Q: What does MACE-MPA-0 (machine-learned potential) give for the (11-20) surface plane of Li2Si3Zn [P3m1] (4.1 Å slab)?
A: The E_surf is 0.69 J m⁻².

Q: What does PW91 give for Si3Ti3VW [P6322] (remark: doubtful: it includes the strain energy of another functional's geometry)?
A: The enthalpy of mixing ΔH_mix from the P63/mcm end members Ti3V2Si3 and Ti3W2Si3 is -14.38 meV per atom.

Q: What does PBE give for InGaSc2O6 [Cm]?
A: The density is 4.679 g/cm3, the ⟨dNN⟩ is 1.966 angstrom, the a-axis lattice constant is 13.29 angstrom, the cell length b is 3.294 angstrom, the c-axis length is 6.165 angstrom and the angle β between the conventional lattice vectors a and c is 103.0 °.

Q: What does HSE06 give for a neutral N-site vacancy (V_N) (site 3 of 8) in ordered Sn0.5Ge0.5Si2N4 [Pm] (periodic cell with 28 atoms)?
A: The calculated E_LUMO − E_HOMO is 0.000 eV.

Q: What does PBE+D3(BJ) give for a sheet of InS [C2/m] (1 layer)?
A: The ionization energy is 5.78 eV.

Q: What does MACE-MPA-0 (machine-learned potential) give for CoHfNiSi2 [I-4m2]?
A: The bulk modulus B is 173 GPa.

Task: estimate the PBEsol result for Nb2Sn2Ta3Zr [Pmm2].
Answer: ΔEf -0.14 eV atom⁻¹

Q: What does PBEsol give for CuCrF4 [Cmmm]?
A: The ΔEf is -2.05 eV atom⁻¹.

Task: estimate the LDA result for neutral interstitial Cu (Cu_i) in calcium carbodiimide [R-3m] (periodic cell with 52 atoms).
Answer: net spin magnetization integrated over the cell 0.998 Bohr magnetons and maximum atom-resolved spin moment 0.035 Bohr magnetons

Task: estimate the MACE-MPA-0+D3(BJ) (machine-learned potential) result for the (11-20) surface plane of CdMnSe2 [R3m] (4.3 Å slab).
Answer: E_surf 0.51 J m⁻²

Task: estimate the MS2 result for ordered GaP0.2As0.8 [Cm].
Answer: calculated widest band gap in the vicinity of the Fermi level 1.164 eV and calculated E_LUMO − E_HOMO 1.164 eV
When GaP0.2As0.8 (alloy, F-43m) is measured, the band gap is 1.62 eV (300 K).

Q: What does PBE give for an isolated sheet of HfSeTe?
A: The calculated band gap is 0.00 eV.

Q: What does rev-vdW-DF2 give for ordered GeS0.25Se0.25Te0.5 [Pmm2] (remark: doubtful: the gap is so narrow that the bands may be inverted)?
A: The hole effective mass mh* harmonically averaged over directions is 0.081 m_e.

Task: estimate the PBE+D3(BJ) result for an isolated sheet of SSb2Te2.
Answer: conduction band minimum below the vacuum level 4.23 eV

Task: estimate the r²SCAN+rVV10 result for a neutral Se-site vacancy (V_Se) in 2H-tungsten(IV) selenide (periodic cell with 24 atoms).
Answer: average displacement of first-nearest-neighbor atoms away from the defect site -0.077 angstrom and maximum host-atom displacement 0.093 angstrom

Q: What does PBEsol give for the (11-20) surface plane of ordered Mg0.75Zn0.25S [P-6m2] (10.6 Å slab)?
A: The E_surf is 0.52 J m⁻².